Simulation summary

BaGaSi [P6̄m2, No. 187] by r2SCAN, for the best-conducting or the mean polarisation → interband onset energy (interband ε₂ = 1, best-conducting or average polarisation) 0.69 eV, ħω_p of the lowest plasmon (most conductive polarisation or polarisation average) 11.34 eV
CaTiN2 [P4/nmm] by r²SCAN → formation energy -1.64 eV per atom
Ba₂ThMn₂Sb₄ [C2/m, No. 12] by r2SCAN, averaged at 300 K → avg. mh* 0.45 mₑ
LiBF₄ (lithium tetrafluoroborate) [I4̄, No. 82], wavelength: 532 by crystal optics for second-harmonic generation (r2SCAN's bands, shifted to HSE06's gap) → birefringence at 532 nm 0.002
Li₂TlIn [Fm3̄m, No. 225] by r²SCAN → net magnetization 0.00 μB/atom
BeICl [Cmmm] by r2SCAN+rVV10 → energy above the convex hull of competing phases 13 meV atom⁻¹
CuH [Fm-3m] by r²SCAN → atomic volume 7.1 Å^3/atom; vs observed: CuH (P63mc): volume = 8.36 Å³/atom (diffraction)
KLiPdSb2 [Cmcm] by r2SCAN+rVV10 → mass density 5.11 g/cm^3, energy above the convex hull of competing phases 49 meV atom⁻¹, cohesive energy per atom 3.05 eV per atom
Ta₂BSe₂ [P3̄m1, No. 164] by r2SCAN+D4 → resistivity scaling figure of merit ρ0 × λ (worst axis) 402.1 10⁻¹⁶ Ω m², average in-plane plasma frequency 4.68 eV
4Hb-tantalum diselenide [P6₃/mmc, No. 194], wavelength: 633, thickness: 200 by GGA-PBEsol → ratio of the second-largest to the largest principal plasma energy 1, spectral reflectance at 633 nm 27 %, localized surface plasmon resonance quality factor −ε1/ε2 at 633 nm 0.00, CIE 1976 lightness (L*) 57, a* (CIE 1976 L*a*b*) 7, CIE b* -11
CaIn₂Sn [I4/mmm, No. 139] by r²SCAN → mass density 6.14 g/cm^3, energy above the convex hull of competing phases 78 meV atom⁻¹, cohesive energy per atom 2.90 eV per atom, electronic DOS g(EF) 0.42 per eV per atom
LiAg₂Ge [Fm3̄m, No. 225] by GGA-PBEsol → ω_log 9.2 meV, λL (clean limit) 36 nm, clean-limit coherence length 3465 nm, λ × mean-squared phonon energy 93 meV²
NbMo3 [Fm-3m] by r²SCAN → atomic volume 16.1 Å^3/atom
RbTl₂(IO₃)₂I [Cm, No. 8] by HSE06 → calculated band gap 2.99 eV
Rb₂OsRe₂O₁₂ [I4₁/a, No. 88] by r²SCAN → mass density 4.57 g/cm^3, energy above the convex hull of competing phases 21 meV atom⁻¹, cohesive energy per atom 5.19 eV per atom
Li₂RhPt [P6̄m2, No. 187] by r2SCAN+rVV10, from the Fermi surface → average Drude plasma frequency 6.93 eV